TiTaCSe2 (space group P3m1) by HSE06+D3(BJ) -> bulk modulus B 94 GPa
copper aluminum disulfide (CuAlS$_{2}$) (space group R$\bar{3}$m, #166) by HSE06 -> cell volume per atom 18.6 Å³ per atom; vs observed: CuAlS2 (I-42d): volume = 18.57 Å³/atom (diffraction)